Computed values

With PBE0@PBE, we obtain for the (001) surface of ZnP2O6 (space group C2/c) (4.7 Å film) an E$_{vac}$ − E$_{CBM}$ of 4.62 eV.
With HSE06@PBE, we obtain for a 2D sheet of 1T-hafnium diselenide (space group P$\bar{3}$m1, No. 164) (2-layer stack) an E$_{vac}$ − E$_{CBM}$ of 4.68 eV.
With rev-vdW-DF2, we obtain for a 2D sheet of SnPtSe$_4$ (space group C2/m, No. 12) (1 layer thick) an E$_{vac}$ − E$_{CBM}$ of 4.87 eV.
Calculations on a sheet of Ge2SSe (space group P21/m) (1 layer) with rev-vdW-DF2 yield an E$_{vac}$ − E$_{CBM}$ of 3.48 eV.
Experimentally, Al2O3 (phase not stated) has an electron affinity of 1.35 eV. Calculations on a theta-aluminum oxide(100) slab (17.4 Å thick) with DFT (LDA) yield an E$_{vac}$ − E$_{CBM}$ of 3.06 eV.
With DFT-PBE, we obtain for the (11-20) surface of PbSnSSe (space group P3m1) (8.2 Å film) an E$_{vac}$ − E$_{CBM}$ of 3.85 eV.
Calculations on a sheet of InGaSe2 (space group P3m1) (3 layers) with r2SCAN+D3(BJ) (remark: doubtful) yield an E$_{vac}$ − E$_{CBM}$ of 4.18 eV.
Calculations on a 2D sheet of indium monosulfide (space group P6$_3$/mmc, No. 194) (3-layer stack) with PBE+D3(BJ) yield an E$_{vac}$ − E$_{CBM}$ of 4.78 eV.
With DFT (r2SCAN), we obtain for a Ge$_2$SiC(11$\bar{2}$0) slab (space group P3m1, No. 156) (3.5 Å thick) an E$_{vac}$ − E$_{CBM}$ of 4.41 eV.
Experiment gives SiO2 (phase not stated) an electron affinity of 0.9 eV. Calculations on a rutile-type silica(100) slab (8.5 Å thick) with r2SCAN+D3(BJ) yield an E$_{vac}$ − E$_{CBM}$ of 3.78 eV.
Calculations on a 2D sheet of ordered AlTe$_{0.5}$Se$_{0.5}$ (space group R3m, No. 160) (4-layer stack) with r2SCAN+D3(BJ) (remark: doubtful) yield an E$_{vac}$ − E$_{CBM}$ of 4.20 eV.
As measured, SnS2 (P-3m1) has an electron affinity of 4.16 eV (single crystal, 300 K, slight surface contamination, possible band bending, XPS and IPES). With DFT (LDA), we obtain for a sheet of 4H-SnS2 (space group P63mc) (4 layers) (remark: doubtful) an E$_{vac}$ − E$_{CBM}$ of 5.69 eV.
With PBE+D3(BJ), we obtain for a 2D sheet of SnSSe (space group P2/m, No. 10) (1 layer thick) an E$_{vac}$ − E$_{CBM}$ of 5.29 eV.
Experiment gives the (110) surface of GaP (F-43m) an electron affinity of 3.74 eV ((110) face, photoemission ionisation energy less the band gap). With PBEsol+D3, we obtain for a gallium phosphide(110) slab (9.6 Å thick) an E$_{vac}$ − E$_{CBM}$ of 4.47 eV.
Calculations on a 2D sheet of Sb$_2$STe$_2$ (space group R3m, No. 160) (2-layer stack) with PBE+D3 (remark: doubtful) yield an E$_{vac}$ − E$_{CBM}$ of 3.89 eV.
Calculations on a HfSe(11$\bar{2}$0) slab (space group P$\bar{6}$m2, No. 187) (7.0 Å thick) with DFT-PBEsol yield an E$_{vac}$ − E$_{CBM}$ of 3.70 eV.